chalcopyrite CuInTe2, uniaxially strained by -2% along [100] by HISS -> mean atomic volume 30 A^3/atom [observed: unstrained CuInTe2 (I-42d): volume 29.33 Å³/atom (diffraction)]
Sc4Cu3Ru in Im-3m, No. 229 by DFT (PBEsol) -> mean atomic volume 16 A^3/atom
GaS in R-3m, No. 166 by RPA@r²SCAN -> total energy with respect to the R3m structure 4.43 meV atom⁻¹
ScIn2N3 in P3m1, No. 156, +2% biaxial strain parallel to (0001) by DFT (PBEsol) -> computed E_gap 0.7 eV
MoNb5N6 in P-62m, No. 189 by DFT (PBEsol) -> C33 651.3 GPa, C44 203.1 GPa, ν_H 0.251, longitudinal sound velocity v_l (polycrystalline) 8.508 km/s, aggregate shear-wave velocity V_S 4.909 km/s, Debye temperature (elastic) 745.0 K
Zr3VC4 in Cmmm, No. 65 by PET-OMAD-S (machine-learned potential) -> formation energy -0.8 eV per atom
Ti2FeIr2NiAl2 in P-4m2, No. 115 by r2SCAN meta-GGA (remark: without LO-TO splitting) -> highest Γ-point phonon frequency 410 1/cm
YFI2 in P63/mmc, +1.5% biaxial strain in the (11-20) plane by r²SCAN+D3(BJ)-ATM -> elastic strain energy 1.889 meV atom⁻¹, mean in-plane normal stress in the tension-positive convention 0.679 GPa
VO in P4/nmm, No. 129, applied [100]–[001] shear of +0.75% by HSE06 hybrid DFT -> computed E_gap 0.0 eV
Pt2Au in P-3m1 by HSE06 hybrid DFT -> computed E_gap 0.0 eV
GaAlBAs3 in P3m1, No. 156, at p = 2.5 GPa by DFT (PBEsol) (remark: without LO-TO splitting) -> highest Γ-point phonon frequency 640 1/cm
gamma-Si3N4 by r2SCAN meta-GGA -> low-frequency dielectric constant 12 [observed: Si3N4 (phase not stated): static permittivity 7 (microwave)]
ordered NbW0.5Mo0.5 in F-43m, No. 216 by DFT (PBEsol) -> K_0 245 GPa
BaIn2O4 in I41/amd, No. 141, in the BaAu2O4 lattice by DFT (PBEsol) -> computed E_gap 1.6 eV [observed: unstrained BaIn2O4 (monoclinic, P21/c): band gap 2.8 eV (powder, diffuse reflectance)]
MgY3C in Pm-3m, No. 221, in the MgY3O lattice by DFT (PBEsol) -> lowest zone-center optical phonon frequency (negative if imaginary) 93.55 1/cm
RuGe2 in C2/m, No. 12, at p = 20 GPa by r2SCAN meta-GGA -> mean atomic volume 14 A^3/atom